{"formula": "cubic carbon", "sg": "Fd-3m, no. 227", "experiment": "bulk modulus = 440 GPa (diamond)", "xc": "GFN1-xTB (tight binding)", "bulk modulus B0 [GPa]": 530}
{"formula": "cubic Zn4SO3", "sg": "P-43m, no. 215", "xc": "BLYP", "remark": "doubtful: the differences between the cells may be largely numerical noise or rounding", "bulk modulus B0 [GPa]": 89}
{"formula": "orthorhombic TaCu3S2Te2", "sg": "Cmm2, no. 35", "xc": "PET-OMat-S (machine-learned potential)", "bulk modulus B0 [GPa]": 34}
{"formula": "monoclinic Ru2NbTa", "sg": "P2/m, no. 10", "xc": "PET-OMat-S (machine-learned potential)", "bulk modulus B0 [GPa]": 232}
{"formula": "trigonal Al3Rh2Ir", "sg": "P-3m1, no. 164", "xc": "PBE", "bulk modulus B0 [GPa]": 208}
{"formula": "cubic Ga4ZnMgO8", "sg": "F-43m, no. 216", "xc": "SevenNet-0 (machine-learned potential)", "bulk modulus B0 [GPa]": 161}
{"formula": "gallium(III) arsenide", "experiment": "bulk modulus = 74.8 GPa (single crystal, 300 K, from single-crystal elastic constants)", "xc": "GFN1-xTB (tight binding)", "bulk modulus B0 [GPa]": 57}
{"formula": "AgGaO2", "sg": "P3m1", "experiment": "AgGaO2 (3-layer polytype, R-3m): bulk modulus = 169 GPa (powder, synchrotron XRD to 9.7 GPa)", "xc": "PBE", "bulk modulus B0 [GPa]": 88}
{"formula": "orthorhombic PdPtCo2", "sg": "Pmmm, no. 47", "xc": "PET-OMat-S (machine-learned potential)", "bulk modulus B0 [GPa]": 149}
{"formula": "GaAl4As5", "sg": "Imm2", "xc": "PET-OMat-S+D3(BJ) (machine-learned potential)", "bulk modulus B0 [GPa]": 72}
{"formula": "triclinic Nb5TaO15", "sg": "P1, no. 1", "xc": "SevenNet-0+D3(BJ) (machine-learned potential)", "bulk modulus B0 [GPa]": 103}
{"formula": "YLuAl2O6", "sg": "R3", "xc": "PBEsol", "bulk modulus B0 [GPa]": 185}
{"formula": "tetragonal In4P3Sb", "sg": "I-42m, no. 121", "xc": "MACE-MPA-0 (machine-learned potential)", "bulk modulus B0 [GPa]": 60}
{"formula": "monoclinic GaAlIn3P3As2", "sg": "Cm, no. 8", "xc": "PET-MAD-S 1.6 (machine-learned potential)", "bulk modulus B0 [GPa]": 65}
{"formula": "orthorhombic SnPbCs2I5Br", "sg": "Pmmm, no. 47", "xc": "SevenNet-l3i5 (machine-learned potential)", "bulk modulus B0 [GPa]": 19}
{"formula": "WMoSi4", "sg": "P21/m", "xc": "PBE", "bulk modulus B0 [GPa]": 212}
{"formula": "cubic Al4AsP3", "sg": "P-43m, no. 215", "xc": "MACE-MPA-0+D3(BJ) (machine-learned potential)", "bulk modulus B0 [GPa]": 100}
{"formula": "tetragonal Cd2SeS", "sg": "P-4m2, no. 115", "xc": "Stillinger-Weber (force field)", "bulk modulus B0 [GPa]": 57}
{"formula": "orthorhombic Al3Ga2P3As2", "sg": "Imm2, no. 44", "xc": "PBE", "bulk modulus B0 [GPa]": 74}
{"formula": "monoclinic SnGe3F8", "sg": "C2, no. 5", "xc": "SevenNet-0 (machine-learned potential)", "bulk modulus B0 [GPa]": 10}
{"formula": "Al2CS", "sg": "P3m1", "xc": "PBE", "bulk modulus B0 [GPa]": 87}
{"formula": "trigonal Ga2In4As5Sb", "sg": "P3m1, no. 156", "xc": "PET-OMat-S (machine-learned potential)", "bulk modulus B0 [GPa]": 49}
{"formula": "monoclinic SnPb3I8", "sg": "P2/m, no. 10", "xc": "PBE+D3(BJ)", "bulk modulus B0 [GPa]": 13}
{"formula": "ScAl4InN6", "sg": "C2/m", "xc": "PET-MAD-S 1.6 (machine-learned potential)", "bulk modulus B0 [GPa]": 236}